Formula	Symmetry	measured	Theory	Mean atomic volume [Å³ per atom]
HISeTi	Cm	-	r²SCAN+D3(BJ)	18.5
orthorhombic tridymite (SiO2)	C2221	volume = 15.08 Å³/atom (diffraction)	Vashishta (force field)	14.4
BrCl2F6K3	C2/m	-	HSE06	23.8
strontium aluminum zinc silicide SrAlZn2Si2	P-3m1	-	optB86b-vdW	19.1